[DFT (PBE)] GaAl2InO6 (Cm): volume = 10.9 Å³/atom
[DFT (PBEsol)] CoAgCuIn (P3m1, No. 156): volume = 16.3 Å³/atom
[DFT (PBEsol)] Ca₃GeS (Imma, No. 74): volume = 27.5 Å³/atom
[DFT (PBEsol)] GeSiC (Imm2, No. 44): volume = 14.2 Å³/atom
[SevenNet-l3i5 (machine-learned potential)] Si₂GeC (P-4m2, No. 115): volume = 15.5 Å³/atom
[PET-OMAD-S (machine-learned potential)] Ru₄Al₃Ge (Im-3m, No. 229): volume = 13.1 Å³/atom
[MACE-MPA-0 (machine-learned potential)] ordered Cd₀.₅Hg₀.₅S₀.₂₅Se₀.₇₅ (Pm, No. 6): volume = 29.6 Å³/atom
[DFT (PBE)] ErTlSeTe (R3m, No. 160): volume = 32.1 Å³/atom
[MACE-MPA-0 (machine-learned potential)] MoRu₃ (P6₃/mmc, No. 194): volume = 14.5 Å³/atom
[PET-MAD-S 1.6 (machine-learned potential)] BeGeAs₂ (R3m, No. 160): volume = 20.0 Å³/atom
[r²SCAN+rVV10] 2H-AlP: volume = 20.5 Å³/atom
[PET-OMat-S (machine-learned potential)] Si5C4Ge (P1): volume = 12.5 Å³/atom
[DFT (PBEsol)] Cr₈CN₃ (C222, No. 21): volume = 9.4 Å³/atom
[DFT (PBEsol)] Ge₂Sb₂Te₅ (P-1, No. 2): volume = 29.6 Å³/atom
[DFT (PBEsol)] ordered GaSb₀.₅P₀.₅ (P-4m2, No. 115): volume = 24.1 Å³/atom
[rev-vdW-DF2] L12 Pd₃Au: volume = 15.6 Å³/atom
[DFT-LDA] Cs2TiBrICl4 (I4mm): volume = 29.2 Å³/atom
[PET-OMat-S+D3(BJ) (machine-learned potential)] ordered SrSe₀.₂₅S₀.₇₅ (Pm-3m, No. 221): volume = 27.7 Å³/atom
[PET-OMAD-S (machine-learned potential)] Ga₃Al₃As₅N (P31m, No. 157): volume = 20.1 Å³/atom
[PET-OMat-S (machine-learned potential)] ordered Sn₀.₂Si₀.₃Ge₀.₅ (C2, No. 5): volume = 24.7 Å³/atom
[MACE-MPA-0 (machine-learned potential)] CeO₂ (I4₁/amd, No. 141): volume = 18.3 Å³/atom [measured: CeO2 (Fm-3m): volume 13.18 Å³/atom (298 K, diffraction)]
[DFT (PBEsol)] ZrPtSi2 (Pmn21): volume = 15.5 Å³/atom
[r2SCAN meta-GGA] Ta4Nb2C2N (P1): volume = 13.7 Å³/atom
[PET-OMat-S (machine-learned potential)] Ta₂VC₃ (Immm, No. 71): volume = 10.6 Å³/atom
[DFT-LDA] SnBiSbSe4 (R3m): volume = 26.2 Å³/atom
[PBE+D3(BJ)] Sb2STe2 (C2/m): volume = 28.3 Å³/atom
[r2SCAN meta-GGA] ordered GaSb₀.₂₅P₀.₇₅ (P-43m, No. 215): volume = 22.2 Å³/atom
[DFT (PBEsol)] K₅Sr₂Sb₃ (I4/mmm, No. 139): volume = 40.6 Å³/atom
[r2SCAN meta-GGA] InGaSb2 (Pmn21): volume = 31.9 Å³/atom
[DFT (PBE)] BiInO3 (Pnma): volume = 14.2 Å³/atom [measured: volume 13.99 Å³/atom (diffraction)]
[PET-OMat-S (machine-learned potential)] Mo2Co (I4/mcm): volume = 14.0 Å³/atom
[DFT (PBE)] LaCu₂Ge₂ (I4/mmm, No. 139): volume = 18.4 Å³/atom